First-principles data

Compound & Symmetry & Case & Theory & Result & experiment \\
\hline
NiC₂N₂S₂ & C2/m, #12 & - & rev-vdW-DF2 & volume 15.5 Å³/atom & volume = 15.96 Å³/atom (2 K, diffraction) \\
BeTlSbCl₆ & P3, #143 & sheet, 1 ML & DFT-LDA & calculated smallest direct gap 2.608 eV & - \\